At the GGA-PBE level, a two-dimensional crystal of Sc2SeTe2 (uniaxial strain of +3% in the sheet plane, transverse to the shortest primitive vector) shows a directional harmonic mean hole mass ⟨1/mh*⟩⁻¹ of 0.194 m₀, an energy relative to the unstrained structure of 4.818 meV/atom and a uniaxial membrane stress (negative in compression) of 1.954 N/m.
According to LDA, rhombohedral KH3F4 in R-3c (uniaxially strained by +4.5% along [1-100]) (remark: doubtful: it relaxed to a cell whose proportions differ from the given one's by over 8%) has an atomic volume of 10.3 A^3/atom. In the lab, unstrained KH3F4 (R-3c) shows a volume of 11.86 Å³/atom (diffraction).
At the GGA-PBE level, trigonal Pb6S5Se in P-3m1 (+2.4% equibiaxial strain in (0001)) shows a lattice parameter a of 4.372 Å, a c lattice constant of 20.42 Å, a density ρ of 7.283 g/cm^3, a mean nearest-neighbor separation of 3.037 Å, a minimum first-shell distance around S of 3.029 Å and a longest S bond length in the first coordination shell of 3.033 Å.
According to PBE+D3(BJ), rhombohedral As8Te9 in R-3m (-0.5% equibiaxial strain in (0001)) has an atomic volume of 26.0 A^3/atom.
At the r2SCAN+rVV10 level, tetragonal Ca2ZrTaO6 in P4/mmm (remark: doubtful: it includes the strain energy of another functional's geometry) shows a formation energy of -3.28 eV atom⁻¹.
According to GGA-PBEsol, tetragonal Ni3Pt2Mn in P4/mmm has a calculated energy band gap of 0.00 eV.
At the PET-OMAD-S (machine-learned potential) level, LuLa4Sc3Si4 in C2/m (+1% uniaxial strain along [001]) shows an atomic volume of 24.8 A^3/atom.
According to GGA-PBE, tetragonal CoZrP2 in P4/nmm (uniaxially strained by +1% along [001]) has a calculated energy band gap of 0.00 eV.
According to GGA-PBE, orthorhombic ZrTaTi6Si8 in Pmm2 has a near-Fermi-level density of states (DOS, window half-width ≈ 0.4 eV) of 0.604 states/eV per atom.
According to GGA-PBEsol, hexagonal TaSiC2 in P6_3mc has a formation energy of 0.10 eV atom⁻¹.
At the r²SCAN level, a sheet of SnCdSe2 (+3% uniaxial strain along a shortest lattice vector, other dimensions held) shows an effective mass of electrons of 0.33 m₀.
At the GGA-PBEsol level, cubic Zr4CN3 in Pm-3m (pressure: 7.5 GPa) shows a B0 of 294 GPa.
According to GGA-PBEsol, rhombohedral ordered Hf0.5Zr0.5Se2 in R-3m has a density ρ of 7.698 g/cm^3, a mean nearest-neighbor separation of 2.662 Å, a lattice parameter a of 4.949 Å, a c lattice constant of 17.87 Å and a mean distance between the selenium site and the 4 closest atoms of 2.821 Å.
At the GGA-PBEsol level, rhombohedral Nb2RuNiSi2 in R-3m shows a density ρ of 6.926 g/cm^3, a mean nearest-neighbor separation of 2.464 Å, a lattice parameter a of 3.927 Å, a c lattice constant of 21.64 Å and a mean distance between the ruthenium site and the 6 closest atoms of 2.508 Å.
At the SCAN level, Lu2ScTl9 in P-3m1 shows a near-Fermi-level density of states (DOS, window half-width ≈ 0.4 eV) of 0.473 states/eV per atom.
At the GGA-PBE level, cubic Ba2TiSnO6 in Fm-3m (fixed Ba2ZrSnO6 cell) (remark: without LO-TO splitting) shows a top zone-centre optical mode of 624 cm^-1.
At the GGA-PBE level, tetragonal SmZnSi in P4/nmm (uniaxial strain ∥ [100]: -4.5%, transverse dimensions constant) shows a near-Fermi-level density of states (DOS, window half-width ≈ 0.2 eV) of 2.399 states/eV per atom, a spin polarization near the Fermi level of 95.44 %, a maximum spin magnetic moment on a single atom of 5.484 μ_B, an energy relative to the unstrained structure of 16.05 meV/atom and a uniaxial normal stress (compression negative) of -5.595 GPa.
At the GGA-PBEsol level, orthorhombic TiNbMo2 in Imm2 (uniaxially strained by -0.8% along [100]) shows a near-Fermi-level density of states (DOS, window half-width ≈ 0.2 eV) of 0.832 states/eV per atom, an avg. Fermi velocity vF of 4.464 10⁵ m/s, an energy relative to the unstrained structure of 0.863 meV/atom and a uniaxial normal stress (compression negative) of -2.003 GPa.
According to r2SCAN+rVV10, trigonal H2CoO2 in P-3m1 ((0001) biaxial strain, ε∥ = -1.5%, ε⊥ = 0) (remark: doubtful: the average over energy may be far from the value at the Fermi level itself, and can even change the other way) has a near-Fermi-level density of states (DOS, window half-width ≈ 0.2 eV) of 0.970 states/eV per atom.
According to HSE06@PBE, alpha-LiFeO2-type lithium indium oxide (uniaxially strained by -1% along [001]) has a calculated lowest direct band-gap energy E_dir of 4.083 eV.
According to r²SCAN, rock salt germanium carbide has an atomic volume of 10.2 A^3/atom.
According to r²SCAN, rhombohedral K4CdP2 in R-3m (uniaxially strained by -0.8% along [11-20]) has an atomic volume of 35.9 A^3/atom.
According to LDA, orthorhombic ordered Mg0.25Zn0.75S in Pmm2 (+1% equibiaxial strain in (001)) has a calculated energy band gap of 2.42 eV. As measured, Mg0.25Zn0.75S (alloy, P63mc) has a band gap of 3.95 eV (film, 300 K, optical transmission).
At the r²SCAN level, KHF2 in I4/mcm (+1.5% uniaxial strain along [100]) shows an effective mass of electrons of 0.57 m₀.